First-principles data

HfTaNbRu3 in P4mm, no. 99 was studied in OFR2 (remark: doubtful: it includes the strain energy of another functional's geometry), where its energy of formation equals -0.42 eV per atom. Y2CoRu3P4 in C222, no. 21 ((001) in-plane biaxial strain of +2%, no out-of-plane cell relaxation) was studied in r2SCAN, where its mean distance to the nearest neighbour equals 2.465 Å, its shortest distance from Co to its first shell of neighbours equals 2.306 Å and its longest distance from Co to its first shell of neighbours equals 2.306 Å. Within HSE06, AgAuCuTaTe4 in P222, no. 16 is found to have a theoretical band gap of 1.64 eV. Within PET-MAD-S 1.6 (machine-learned potential), MgCuInSn in P3m1 (remark: without LO-TO splitting) is found to have a top optical phonon of 229 cm⁻¹. When CdSe0.8Te0.2 (alloy, P63mc) is measured, the band gap is 1.56 eV (film, optical absorption). Cd5Se4Te in R3m was studied in HSE06, where its theoretical smallest direct gap equals 0.862 eV. Within PBEsol, BaSr2Sc3Sn3H3 in R32, no. 155 is found to have an energy of formation of -0.56 eV per atom. MgScIrSn in F-43m, no. 216 was studied in PBEsol (remark: without LO-TO splitting), where its top optical phonon equals 304 cm⁻¹. dihafnium sulfide (Hf2S) in P63/mmc, no. 194 (uniaxial [11-20] strain of -1.2%) was studied in optPBE-vdW, where its lowest optical phonon at the zone centre (negative if imaginary) equals 75.09 cm⁻¹. barium pernitride (BaN2) in C2/c, no. 15 was studied in PET-MAD-S 1.6 (machine-learned potential), where its lowest optical phonon at the zone centre (negative if imaginary) equals 89.10 cm⁻¹. HfZrNi4B4 in Cmmm was studied in r2SCAN, where its volume equals 10.2 Å³ per atom. InGa2AsSb2 in P3m1, no. 156 (-3.6% equibiaxial strain in (0001)) was studied in PBEsol, where its volume equals 27.2 Å³ per atom. Within PBEsol, FrRuCl6 in R-3, no. 148 (remark: not the ground state) is found to have a volume of 28.1 Å³ per atom.